## BeTe (space group F-43m)
r2SCAN meta-GGA results
formation energy: -0.47 eV atom⁻¹

## gamma-CuBr (space group F-43m)
r2SCAN meta-GGA results
bulk modulus B_0: 50 GPa
expt.: bulk modulus = 36.6 GPa (powder, high-pressure neutron diffraction)

## Tl2TeI6 (space group P21/c), on the r2SCAN+rVV10 structure
HISS results
computed direct band gap: 2.34 eV
expt.: optical gap = 1.47 eV (optical)

## akimotoite (MgSiO3) (space group R-3)
r2SCAN0 results
formation energy: -3.02 eV atom⁻¹
expt.: formation enthalpy = -1486.6 kJ/mol (ilmenite, 298.15 K)

## TlBiS2 (space group R-3m)
DFT (PBE) results
volume: 27.9 Å^3/atom
expt.: volume = 26.59 Å³/atom (295 K, diffraction)

## ScRh3 (space group Pm-3m)
r2SCAN+rVV10 results
volume: 14.6 Å^3/atom
expt.: volume = 14.81 Å³/atom (diffraction)

## Bi2I4O13 (space group P212121)
optB88-vdW results
lattice parameter along the a axis: 5.701 Å
lattice constant b: 12.406 Å
c-axis lattice parameter: 16.978 Å
expt.: a = 5.683, b = 12.394, c = 16.849 Å (163 K, diffraction, on the paper's own axes)

## TbScO3 (space group Pnma)
HSE06 hybrid DFT results
formation energy: -3.70 eV atom⁻¹

## rock-salt RbI (space group Fm-3m)
RPBE results
optical dielectric constant: 2.51
expt.: electronic permittivity = 2.59

## K3GdF6 (space group P21/c)
HSE06+D3 results
computed direct band gap: 8.42 eV

## FeBr2 (space group P-3m1)
optB88-vdW results
volume: 24.6 Å^3/atom
expt.: volume = 25.63 Å³/atom (293 K, diffraction)

## CoFe2O4 (space group Imma)
r2SCAN0 results
magnetic moment per atom: 0.43 μB per atom
expt.: CoFe2O4 (inverse spinel, Fd-3m): saturation moment per atom = 0.529 μB (extrapolated to 0 K)

## rutile MnF2 (space group P42/mnm)
r2SCANh results
volume: 13.0 Å^3/atom
expt.: volume = 13.10 Å³/atom (diffraction)

## NaCl-type TmAs
HSE06 hybrid DFT results
lattice parameter along the a axis: 5.722 Å
expt.: a = 5.711 Å (NaCl type)

## Rh2Si (space group Pnma)
DFT (PBE) results
volume: 13.4 Å^3/atom

## EuMg2Sb2 (space group P-3m1)
BLYP results
volume: 31.2 Å^3/atom
expt.: volume = 29.49 Å³/atom (diffraction)

## GdAl2 (space group Fd-3m)
r2SCAN+rVV10 results
bulk modulus B_0: 83 GPa
expt.: bulk modulus = 80 GPa

## GdNi (space group Cmcm)
rev-vdW-DF2 results
spin moment of gadolinium: 6.97 μB
spin moment of nickel: 0.03 μB
expt.: ordered moment = 0.11 μB (orthorhombic CrB type, for Ni, 25 K, Ni L2)

## A15 Nb3Al (space group Pm-3n)
DFT (PBE) results
lattice parameter along the a axis: 5.196 Å
expt.: a = 5.187 Å (Cr3Si type)

## Bi2MnTe4 (space group R-3m)
BEEF-vdW results
spin moment of manganese: 4.38 μB
expt.: ordered moment = 4.04 μB (for Mn, 10 K, neutron powder diffraction)

## MgB4 (space group Pnma)
rVV10 results
formation energy: -0.13 eV atom⁻¹
expt.: formation enthalpy = -105.02 kJ/mol (powder, 298.15 K, equilibrium pressure)

## ErAG (Er3Al5O12)
rVV10 results
volume: 11.0 Å^3/atom
expt.: volume = 10.78 Å³/atom (293 K, diffraction)

## YAB (YAl3(BO3)4)
r2SCAN+D3 results
lattice parameter along the a axis: 9.271 Å
c-axis lattice parameter: 7.196 Å
expt.: a = 9.295, c = 7.243 Å (huntite type, single crystal, X-ray diffraction)

## D022 TiAl3 (space group I4/mmm)
r2SCAN meta-GGA results
atomisation energy per atom: 4.30 eV atom⁻¹